We ran DFT (r2SCAN) on Ca2Pd3Ga (space group R-3m, rhombohedral) (remark: without LO-TO splitting) and found that its ω_max(Γ) is 236 1/cm. When BeAg2GeTe3Se (space group P1, triclinic) (+1.5% biaxial strain in the (001) plane) is calculated with hybrid DFT (HSE06) (remark: without LO-TO splitting), the ω_max(Γ) is 464 1/cm. When GaInNAs (space group Pmn21, orthorhombic) (-3% biaxial strain in the (001) plane, other dimensions held) is calculated with DFT-PBEsol (remark: without LO-TO splitting), the ω_max(Γ) is 600 1/cm. We ran DFT-PBEsol on NbMo2Si6 (space group C222, orthorhombic) (remark: without LO-TO splitting) and found that its ω_max(Γ) is 425 1/cm. When calcium nitride hydride (Ca2NH) (space group P-3m1, trigonal) is calculated with hybrid DFT (HSE06) (remark: without LO-TO splitting), the ω_max(Γ) is 777 1/cm. When Cs2AgCl (space group Cmcm) is calculated with DFT (r2SCAN) (remark: without LO-TO splitting), the ω_max(Γ) is 127 1/cm. We ran PET-OMAD-S (machine-learned potential) on ordered Sc0.5In0.5N (space group R-3m, rhombohedral) (remark: without LO-TO splitting) and found that its ω_max(Γ) is 570 1/cm. We ran DFT-PBEsol on HgInPTe (space group R3m, rhombohedral) (+3% biaxial strain in the (10-10) plane, other dimensions held) (remark: without LO-TO splitting) and found that its ω_max(Γ) is 270 1/cm. When Rb2TlPO4 (space group Imm2, orthorhombic) is calculated with DFT (r2SCAN) (remark: without LO-TO splitting), the ω_max(Γ) is 1017 1/cm. We ran rVV10 on VNO2F6 (space group Cmmm, orthorhombic) (remark: without LO-TO splitting) and found that its ω_max(Γ) is 2319 1/cm. When Ta3FeRh2 (space group P4/mmm, tetragonal) (on the lattice of Hf3FeRh2) is calculated with SevenNet-0 (machine-learned potential) (remark: doubtful: it relaxed to a cell whose proportions differ from the given one's by over 8%; without LO-TO splitting), the ω_max(Γ) is 144 1/cm. We ran DFT (r2SCAN) on platinum(II) sulfide (PtS) (space group P42/m, tetragonal) (+0.75% biaxial strain in the (001) plane) (remark: without LO-TO splitting) and found that its ω_max(Γ) is 442 1/cm. We ran hybrid DFT (HSE06) on SrCaLa4In2N2 (space group I4/mmm, tetragonal) (+3.6% uniaxial strain along [110]) (remark: without LO-TO splitting) and found that its ω_max(Γ) is 393 1/cm. We ran DFT (r2SCAN) on MgCu4In (space group F-43m, cubic) (remark: without LO-TO splitting) and found that its ω_max(Γ) is 309 1/cm. When MgHg2ZnTe4 (space group P-4m2, tetragonal) is calculated with DFT-PBEsol (remark: without LO-TO splitting), the ω_max(Γ) is 269 1/cm. When CdZn3Se3Te (space group P3m1, trigonal) (+1.5% uniaxial strain along [11-20]) is calculated with Stillinger-Weber (force field) (remark: without LO-TO splitting), the ω_max(Γ) is 321 1/cm. When ordered GaTe0.5S0.5 (space group P63mc, hexagonal) (at 3 GPa) is calculated with HSE06+D3 (remark: without LO-TO splitting), the ω_max(Γ) is 332 1/cm. We ran PET-OMat-S (machine-learned potential) on Cu2ZnPbTe4 (space group I-42m) (remark: without LO-TO splitting) and found that its ω_max(Γ) is 182 1/cm. We ran PET-OMAD-S (machine-learned potential) on CaAuSi (space group Pmma, orthorhombic) (remark: without LO-TO splitting) and found that its ω_max(Γ) is 441 1/cm. Experimentally, unstrained NbS2 (3-layer polytype, R3m) has a highest zone-centre phonon of 450 cm⁻¹ (Raman spectroscopy). We ran r2SCAN+D3(BJ) on niobium disulfide (NbS2) (space group R-3m, rhombohedral) (-1.5% biaxial strain in the (0001) plane, other dimensions held) (remark: without LO-TO splitting) and found that its ω_max(Γ) is 414 1/cm. In the lab, unstrained BN (F-43m) shows a highest zone-centre phonon of 1054 cm⁻¹. We ran hybrid DFT (HSE06) on zinc-blende boron nitride (+2.25% shear strain between [110] and [001]) (remark: without LO-TO splitting) and found that its ω_max(Γ) is 1113 1/cm. When BaCuTe2 (space group I-4m2, tetragonal) is calculated with WC (remark: without LO-TO splitting), the ω_max(Γ) is 180 1/cm. When MgCd2S3 (space group I-4m2) (+1% uniaxial strain along [001]) is calculated with DFT-PBEsol (remark: without LO-TO splitting), the ω_max(Γ) is 349 1/cm. We ran DFT-PBEsol on BaAuSn (space group Imm2, orthorhombic) (remark: without LO-TO splitting) and found that its ω_max(Γ) is 139 1/cm. When K2Li2SeTe (space group P4mm, tetragonal) (-1.2% uniaxial strain along [110]) is calculated with PET-OMat-S (machine-learned potential) (remark: without LO-TO splitting), the ω_max(Γ) is 339 1/cm. When LiVF6 (space group C2/m, monoclinic) (+1.2% uniaxial strain along [001]) is calculated with r2SCAN+D3(BJ) (remark: without LO-TO splitting), the ω_max(Γ) is 691 1/cm. We ran DFT (r2SCAN) on AgMg2GaTe4 (space group I-42m) (remark: without LO-TO splitting) and found that its ω_max(Γ) is 259 1/cm. When Sc4Nb3Se (space group Cmmm) is calculated with hybrid DFT (HSE06) (remark: without LO-TO splitting), the ω_max(Γ) is 299 1/cm. We ran hybrid DFT (HSE06) on SrHSCl (space group P63mc) (remark: without LO-TO splitting) and found that its ω_max(Γ) is 2738 1/cm. When PdPt3Zn4 (space group P4/mmm, tetragonal) is calculated with HISS (remark: without LO-TO splitting), the ω_max(Γ) is 216 1/cm. In the lab, Sb2Te3 (R-3m) shows a highest zone-centre phonon of 165 cm⁻¹ (rhombohedral, Raman spectroscopy). When rhombohedral antimony(III) telluride (space group R-3m, rhombohedral) is calculated with DFT (LDA) (remark: without LO-TO splitting), the ω_max(Γ) is 167 1/cm. When Cd5HgTe6 (space group P31m, trigonal) is calculated with DFT (r2SCAN) (remark: without LO-TO splitting), the ω_max(Γ) is 150 1/cm.